Calculated properties

We ran LAK on CaGe4O4 (No. 141) and found that its calculated smallest direct gap is 0.875 eV.
When Ga3In4As4Sb3 (No. 160) (under biaxial strain of -2% in the (0001) plane) is calculated with hybrid DFT (HSE06), the calculated smallest direct gap is 0.495 eV.
We ran r2SCANh on CsRbSn2O3 (No. 166) (+3.6% shear deformation between [1-100] and [0001]) and found that its calculated smallest direct gap is 1.903 eV.
When SnGe4Te5 (No. 8) (uniaxial strain ε = -2% along [100]) is calculated with PBE0@PBE, the calculated smallest direct gap is 1.112 eV.
When orthorhombic HgO (under biaxial strain of -2.4% in the (010) plane, other dimensions fixed) is calculated with ωB97X, the calculated smallest direct gap is 7.854 eV.
We ran PBEsol+U on K2FeO2F4 (No. 12) and found that its calculated smallest direct gap is 1.560 eV.
When MgIn2Se4 (P-42m) is calculated with mBJ, the calculated smallest direct gap is 2.159 eV.
When Rb2SnBr2I2 (No. 139) is calculated with hybrid DFT (HSE06), the calculated smallest direct gap is 1.622 eV, the hole mass (harmonic mean over directions) is 0.179 m_e, the shear modulus (Hill average) is 5.74 GPa, the Young's modulus (Hill average) is 15.07 GPa, the elastic constant C11 is 34.11 GPa and the elastic constant C12 is 4.94 GPa.
When Mg2LaTaO6 (No. 148) (under 5 GPa pressure) is calculated with DD-RSH-CAM, the calculated smallest direct gap is 7.160 eV and the median energy of the optical transitions is 11.87 eV.
When Cd2Zn2Se3Te (No. 5) is calculated with hybrid DFT (HSE06), the calculated smallest direct gap is 1.814 eV.
We ran DD-RSH-CAM on BaSrIn4O8 (Pm) and found that its calculated smallest direct gap is 4.850 eV.
When SnPtS4 (No. 115) (uniaxial strain ε = +2% along [001]) is calculated with r2SCANh, the calculated smallest direct gap is 2.427 eV.
When In2Al4As5Sb (No. 156) is calculated with hybrid DFT (HSE06), the calculated smallest direct gap is 1.147 eV.
When C5FeO5 (No. 15) is calculated with r2SCAN0, the calculated smallest direct gap is 5.878 eV.
When BaSrBiSbO6 (No. 216) is calculated with hybrid DFT (HSE06), the calculated smallest direct gap is 4.067 eV.
When ZrS2 (No. 166) is calculated with r2SCAN+D3(BJ), the calculated smallest direct gap is 1.882 eV.
When C10H8N2 (No. 14) is calculated with GW (G0W0 from r2SCAN), the calculated smallest direct gap is 5.547 eV.
We ran WC on LuHI2 (No. 194) and found that its calculated smallest direct gap is 3.038 eV.
When HfS2 (Pa-3) is calculated with HSE06+D3, the calculated smallest direct gap is 1.506 eV and the energy relative to the Fd-3m structure is 283.7 meV/atom.
When scheelite-type CaMoO4 (No. 88) (under biaxial strain of +1.6% in the (100) plane, other dimensions fixed) is calculated with DFT (r2SCAN), the calculated smallest direct gap is 3.778 eV. Experimentally, unstrained CaMoO4 (I41/a) has a band gap of 3.87 eV (powder, optical band gap).
We ran DD-r2SCANH on C10H4N2S2 (P-1) (+1% biaxial strain in the (010) plane, other dimensions held) and found that its calculated smallest direct gap is 4.122 eV.
When CsRbK2Ca4Bi4 (I4mm) (on the lattice of CsRbK2Ca4Sb4) is calculated with TASK, the calculated smallest direct gap is 2.883 eV.
When C12H18Cd2Cl4N6Te2 (No. 2) is calculated with B3PW91, the calculated smallest direct gap is 3.216 eV.
We ran evGW@r2SCAN on Pb2ZnSnS4 (R-3m) (on the lattice of Pb2CdSnS4) and found that its calculated smallest direct gap is 0.626 eV.
We ran RS-DDH on Cs4Ca2Cl4IBr3 (No. 38) ([010] axis strained by +1%, remaining dimensions unchanged) (remark: doubtful: differences from other cells or methods may come from unequal k-meshes, smearings or other settings) and found that its calculated smallest direct gap is 6.859 eV.
When In2Al4As5Bi (P3m1) is calculated with OFR2 (remark: doubtful: the gap is so narrow that the bands may be crossed or inverted), the calculated smallest direct gap is 0.046 eV.
When Nb2MoO8 (No. 35) is calculated with hybrid DFT (HSE06), the calculated smallest direct gap is 2.929 eV, the hole mass (harmonic mean over directions) is 2.135 m_e and the median energy of the optical transitions is 6.653 eV.
We ran hybrid DFT (HSE06) on Cs2LiCoI6 (P-3m1) and found that its calculated smallest direct gap is 2.033 eV.
When Sr2Cu2ZrSe5 (No. 12) (uniaxial strain ε = +3% along [010]) is calculated with GW (G0W0 from r2SCAN), the calculated smallest direct gap is 0.796 eV.
When NaAuO2 (No. 12) is calculated with hybrid DFT (HSE06), the calculated smallest direct gap is 3.375 eV.
When wurtzite ZnSe (uniaxial strain ε = -1.5% along [11-20]) is calculated with r2SCANh, the calculated smallest direct gap is 2.402 eV. Experiment gives unstrained ZnSe (wurtzite, P63mc) a band gap of 2.8 eV.
We ran LAK on Mg3ZnTi2Si2O12 (No. 1) and found that its calculated smallest direct gap is 4.008 eV.